Computed values

aluminum(III) oxide (No. 61) | r2SCAN | V/N 8.4 Å³/atom; vs experimental value: Al2O3 (R-3c): volume 8.50 Å³/atom (diffraction)
LiScPb2O6 (R3) | SevenNet-0+D3(BJ) (machine-learned potential) | V/N 12.6 Å³/atom
Zr$_2$Ti$_2$O (No. 123) | PBEsol | V/N 16.2 Å³/atom
CoIrV$_2$ (No. 166) | HSE06 (remark: not the ground state; doubtful) | V/N 13.4 Å³/atom
Cr$_2$CN (No. 40) | PBEsol | V/N 8.0 Å³/atom
CuCo$_6$Ti$_5$ (No. 71), [001] axis strained uniaxially by -1.5% | HSE06 | V/N 12.3 Å³/atom
Au$_2$N$_4$TeSe (No. 2), P$\bar{1}$ site ordering, fraction of unlike pairs = 67% | r²SCAN+D3(BJ) | V/N 24.1 Å³/atom
Sb$_4$Se$_3$ (No. 166), (0001)-plane biaxial strain: +3% | PET-OMAD-S+D3(BJ) (machine-learned potential) | V/N 26.1 Å³/atom